{"compound": "wurtzite Si0.5Ge0.5", "space_group": "P63mc", "system": "(0001) biaxial strain, ε = +1.5%", "method": "SCAN", "mean electron effective mass [m_e]": 0.14}
{"compound": "HfTi7Si7Ge", "space_group": "Pm", "method": "PET-OMat-S (machine-learned potential)", "formation energy [eV/atom]": -0.74}
{"compound": "Cd3SeTe2", "space_group": "Imm2", "system": "(010) biaxial strain, ε = -1.5%", "method": "PBEsol", "hole mass (harmonic mean over directions) [m_e]": 0.133, "energy relative to the unstrained cell [meV/atom]": 3.333, "mean in-plane stress, positive in tension [GPa]": -1.050}
{"compound": "In", "space_group": "Fm-3m", "method": "LDA", "remark": "doubtful", "mean Fermi velocity [10⁵ m/s]": 14.59}
{"compound": "NbMoN2", "space_group": "P-6m2", "system": "P = 10 GPa", "method": "PBEsol", "lowest optical phonon at the zone centre (negative if imaginary) [cm⁻¹]": 195.3}
{"compound": "Sr2OCl2", "space_group": "Cmmm", "method": "r2SCAN", "remark": "doubtful", "hole mass (harmonic mean over directions) [m_e]": 2.253}
{"compound": "ordered Sn0.125Si0.375Ge0.5", "space_group": "P-4m2", "system": "under uniaxial strain of +1.6% in the [001] direction", "method": "PET-MAD-S 1.6 (machine-learned potential)", "remark": "without LO-TO splitting", "highest zone-center phonon frequency [cm-1]": 397}
{"compound": "Au2SiP2", "space_group": "Cmcm", "system": "P = 3 GPa", "method": "LDA", "density of states within about 0.2 eV of the Fermi level [states/eV per atom]": 0.307}
{"compound": "LiAuTe", "space_group": "P63/mmc", "method": "PBEsol", "lowest optical phonon at the zone centre (negative if imaginary) [cm⁻¹]": -70.32}
{"compound": "rhombohedral lanthanum gallium oxide", "system": "(0001) biaxial strain, ε = -0.75%", "measured": "unstrained LaGaO3 (orthorhombic perovskite, Pnma): band gap = 4.4 eV", "method": "rev-vdW-DF2", "computed smallest direct gap [eV]": 3.926}
{"compound": "hexagonal close-packed magnesium metal", "system": "(11-20) biaxial strain, ε = -2.4%", "method": "LDA", "density of states within about 0.2 eV of the Fermi level [states/eV per atom]": 0.390, "mean Fermi velocity [10⁵ m/s]": 9.902}
{"compound": "WGeC2", "space_group": "P3m1", "method": "PBEsol", "formation energy [eV/atom]": 0.53}
{"compound": "hcp Co", "space_group": "P63/mmc", "system": "+1.6% biaxial strain in the (0001) plane", "measured": "unstrained Co (P63/mmc): volume = 11.08 Å³/atom (diffraction)", "method": "AM05", "volume [Å³/atom]": 10.5}
{"compound": "ordered Sn2.25Si0.75O4", "space_group": "C222", "method": "MACE-MPA-0 (machine-learned potential)", "lowest optical phonon at the zone centre (negative if imaginary) [cm⁻¹]": 47.05}
{"compound": "ordered Hf0.5Zr0.5N", "space_group": "P4/mmm", "method": "PBE", "remark": "without LO-TO splitting", "highest zone-center phonon frequency [cm-1]": 501}
{"compound": "ferroelectric orthorhombic hafnium dioxide", "system": "(001) biaxial strain, ε = +1%", "measured": "unstrained HfO2 (monoclinic, P21/c): smallest direct gap = 5.61 eV (powder, 300 K, diffuse reflectance)", "method": "HSE06", "computed smallest direct gap [eV]": 6.302}